{"formula": "copper indium fluoride (CuInF4)", "sg": "P-43m", "case": "pressure: 4 GPa", "xc": "DFT (LDA)", "cell volume per atom [A^3/atom]": 15}
{"formula": "zinc selenide (ZnSe)", "sg": "P4_2/mnm", "case": "-1.5% biaxial strain parallel to (100)", "xc": "DFT-HSE06", "cell volume per atom [A^3/atom]": 24, "experimental value": "unstrained ZnSe (F-43m): volume = 22.55 Å³/atom (diffraction)"}
{"formula": "HgMgSeTe", "sg": "Pmn2_1", "xc": "DFT-HSE06", "cell volume per atom [A^3/atom]": 31}
{"formula": "TiPt3S4Se4", "sg": "P3m1", "case": "pressure: 1 GPa", "xc": "rev-vdW-DF2", "cell volume per atom [A^3/atom]": 19}
{"formula": "Ga2AlB2P5", "sg": "R3m", "case": "R3m ordered phase, 14% dissimilar pairs", "xc": "PET-OMAD-S (machine-learned potential)", "cell volume per atom [A^3/atom]": 17}
{"formula": "CaB2F8", "sg": "P-3m1", "xc": "DFT (LDA)", "cell volume per atom [A^3/atom]": 11, "experimental value": "CaB2F8 (Pbca): volume = 12.56 Å³/atom (diffraction)"}
{"formula": "scandium boride (ScB12)", "sg": "Fm-3m", "xc": "DFT-PBEsol", "cell volume per atom [A^3/atom]": 8, "experimental value": "volume = 7.80 Å³/atom (diffraction)"}
{"formula": "bcc Sb", "case": "pressure: 4 GPa", "xc": "SevenNet-l3i5 (machine-learned potential)", "cell volume per atom [A^3/atom]": 26, "experimental value": "Sb (R-3m) at ambient pressure: volume = 30.21 Å³/atom (299 K, diffraction)"}
{"formula": "Sc8ZrN6", "sg": "R-3", "case": "at 3 GPa", "xc": "MACE-MPA-0 (machine-learned potential)", "cell volume per atom [A^3/atom]": 14}
{"formula": "InBN2", "sg": "P-6m2", "xc": "r2SCAN+rVV10", "cell volume per atom [A^3/atom]": 15}
{"formula": "magnesium manganese bromide (Mg2MnBr6)", "sg": "R-3", "xc": "rev-vdW-DF2", "cell volume per atom [A^3/atom]": 27}
{"formula": "Ga2B2NP3", "sg": "P3m1", "xc": "DFT-r2SCAN", "cell volume per atom [A^3/atom]": 14}
{"formula": "MnNi5Fe2 intermetallic", "sg": "I4/mmm", "xc": "MACE-MPA-0 (machine-learned potential)", "cell volume per atom [A^3/atom]": 11}
{"formula": "Co3Pt2Al3 intermetallic", "sg": "R-3m", "xc": "MACE-MPA-0 (machine-learned potential)", "cell volume per atom [A^3/atom]": 13}
{"formula": "Cu9Ni2Au intermetallic", "sg": "P4/mmm", "xc": "EAM (force field)", "cell volume per atom [A^3/atom]": 12}
{"formula": "Ca2PdIrIn intermetallic", "sg": "Pmmn", "case": "Pmmn ordered phase, 0% dissimilar pairs", "xc": "PET-OMat-S (machine-learned potential)", "cell volume per atom [A^3/atom]": 23}
{"formula": "beryllium zinc sulfide (Be2Zn3S5)", "sg": "R3m", "case": "under uniaxial strain of -1.2% in the [0001] direction", "xc": "DFT-r2SCAN", "cell volume per atom [A^3/atom]": 17}
{"formula": "GeSi5", "sg": "C222", "case": "-1.5% biaxial strain parallel to (001)", "xc": "GFN1-xTB (tight binding)", "cell volume per atom [A^3/atom]": 22}
{"formula": "cesium gold hydride (Cs4AuH3)", "sg": "Pmmm", "xc": "DFT-r2SCAN", "cell volume per atom [A^3/atom]": 37}
{"formula": "Mo2S2SeTe", "sg": "P3m1", "xc": "DFT (LDA)", "cell volume per atom [A^3/atom]": 19}
{"formula": "cadmium mercury zinc telluride (Cd2Hg3ZnTe6)", "sg": "Cm", "case": "pressure: 4 GPa", "xc": "DFT-r2SCAN", "cell volume per atom [A^3/atom]": 32}
{"formula": "nickel silver bromide (NiAgBr6)", "sg": "C2/m", "xc": "r2SCAN+D3(BJ)", "cell volume per atom [A^3/atom]": 28}
{"formula": "MnFe4Pd2Ni intermetallic", "sg": "P4/mmm", "xc": "PET-OMat-S (machine-learned potential)", "cell volume per atom [A^3/atom]": 12}
{"formula": "In4NPAs2", "sg": "P-4m2", "xc": "DFT (LDA)", "cell volume per atom [A^3/atom]": 23}
{"formula": "sodium indium iodide (NaIn4I5)", "sg": "R-3m", "case": "+3.6% biaxial strain parallel to (0001)", "xc": "DFT-HSE06", "cell volume per atom [A^3/atom]": 43}
{"formula": "BaCoS2O8", "sg": "R-3", "xc": "DFT-r2SCAN", "cell volume per atom [A^3/atom]": 13}
{"formula": "HfZr2S4Se2", "sg": "P-3m1", "xc": "MACE-MPA-0+D3(BJ) (machine-learned potential)", "cell volume per atom [A^3/atom]": 23}
{"formula": "calcium uranium cadmium oxide (Ca2UCdO6)", "sg": "Fm-3m", "xc": "DFT-r2SCAN", "cell volume per atom [A^3/atom]": 15}
{"formula": "Pt3Cu2 intermetallic", "sg": "R-3m", "case": "pressure: 5 GPa", "xc": "DFT-r2SCAN", "cell volume per atom [A^3/atom]": 14}
{"formula": "Nb2BiS6", "sg": "C2/m", "xc": "PET-MAD-S 1.6 (machine-learned potential)", "cell volume per atom [A^3/atom]": 24}
{"formula": "cesium sodium gallium bromide (Cs2NaGaBr6)", "sg": "Fm-3m", "xc": "DFT-PBEsol", "cell volume per atom [A^3/atom]": 32}
{"formula": "HfTa3 intermetallic", "sg": "Fm-3m", "xc": "DFT (LDA)", "cell volume per atom [A^3/atom]": 18}